Simulation summary

tetragonal Mo$_{3}$VTa$_{8}$ (I4mm, #107)
functional: HISS
volume: 16.9 Å³/atom

monoclinic In$_{2}$Zr$_{8}$TiHf (C2/m, #12)
functional: GGA-PBEsol
volume: 21.4 Å³/atom

MnFe3Co2 (Cmmm)
functional: GGA-PBEsol
volume: 11.0 Å³/atom

orthorhombic BiAsS$_{3}$ (Pnma, #62)
functional: HSE
volume: 25.5 Å³/atom

Li2IrI6 (P-31m)
functional: rVV10
volume: 31.6 Å³/atom

orthorhombic trimanganese carbide (Pnma, #62)
functional: MACE-MPA-0 (machine-learned potential)
volume: 9.2 Å³/atom

Zr4Nb4BiSb3 (Amm2)
functional: GGA-PBEsol
volume: 20.9 Å³/atom

Mn3Pt2Ni5 (Pmmm)
functional: GGA-PBEsol
volume: 12.1 Å³/atom

rhombohedral AlGaPdLa (R3m, #160)
functional: PET-OMAD-S (machine-learned potential)
volume: 21.0 Å³/atom

monoclinic BiSnAu$_{2}$In (C2/m, #12)
functional: PET-OMAD-S (machine-learned potential)
volume: 24.4 Å³/atom

cubic TiInAg$_{3}$Se$_{4}$ (P$\bar{4}$3m, #215)
functional: r²SCAN
volume: 28.3 Å³/atom

cubic Ga$_{3}$AlCu$_{4}$Ag$_{4}$Ti$_{4}$ (P$\bar{4}$3m, #215)
functional: PET-OMAD-S (machine-learned potential)
volume: 14.7 Å³/atom

trigonal ThCs$_{2}$I$_{6}$ (P$\bar{3}$m1, #164)
functional: MACE-MPA-0 (machine-learned potential)
volume: 52.1 Å³/atom

orthorhombic NiCoRu$_{2}$ (Pmmm, #47)
functional: PET-OMat-S (machine-learned potential)
volume: 12.3 Å³/atom

MnCoPtNi6 (Cm)
functional: PET-OMat-S (machine-learned potential)
volume: 11.6 Å³/atom

rhombohedral Sn$_{3}$HfBa$_{4}$O$_{12}$ (R$\bar{3}$m, #166)
functional: GGA-PBEsol
volume: 15.0 Å³/atom

monoclinic Sr$_{5}$BaO$_{6}$ (C2/m, #12)
functional: r²SCAN
volume: 17.9 Å³/atom

La2Zn2CdGa2 (C2/m)
functional: HSE12
volume: 22.8 Å³/atom

tetragonal Rb$_{2}$AsOF$_{5}$ (I4mm, #107)
functional: GGA-PBEsol
volume: 17.6 Å³/atom

SrNiF6 (R-3m)
functional: PET-OMAD-S (machine-learned potential)
volume: 12.1 Å³/atom
measured: volume = 12.02 Å³/atom (diffraction)

orthorhombic Zn$_{2}$La$_{2}$SiGe (C222$_{1}$, #20)
functional: GGA-PBEsol
volume: 21.9 Å³/atom

tetragonal Cd$_{2}$TeSe (P$\bar{4}$m2, #115)
functional: DFT-LDA
volume: 30.2 Å³/atom

orthorhombic ZnLiCl$_{3}$ (Cmc2$_{1}$, #36)
functional: DFT-LDA
volume: 19.9 Å³/atom

Mg5Zn4Al4 (I4/m)
functional: GGA-PBEsol
volume: 18.0 Å³/atom

monoclinic Bi$_{4}$TeSe$_{5}$ (Cm, #8)
functional: r²SCAN+D3(BJ)
volume: 30.4 Å³/atom

cubic Cu$_{4}$AuHf (F$\bar{4}$3m, #216)
functional: MACE-MPA-0 (machine-learned potential)
volume: 13.9 Å³/atom

tetragonal Nb$_{2}$TaGe$_{2}$ (P4/mbm, #127)
functional: PET-OMAD-S (machine-learned potential)
volume: 16.3 Å³/atom

orthorhombic InLiK$_{2}$As$_{2}$ (Cmce, #64)
functional: r²SCAN
volume: 26.8 Å³/atom
measured: volume = 26.55 Å³/atom (diffraction)

orthorhombic TaHfSi (Ima2, #46)
functional: PET-OMat-S (machine-learned potential)
volume: 17.3 Å³/atom

MnGaGe (I4/mmm)
functional: SevenNet-0 (machine-learned potential)
volume: 15.4 Å³/atom

double perovskite IrSm$_{2}$MgO$_{6}$
functional: PET-OMat-S (machine-learned potential)
volume: 12.2 Å³/atom

O'3-sodium nickelate
functional: PET-OMat-S (machine-learned potential)
volume: 10.2 Å³/atom
measured: volume = 9.98 Å³/atom (diffraction)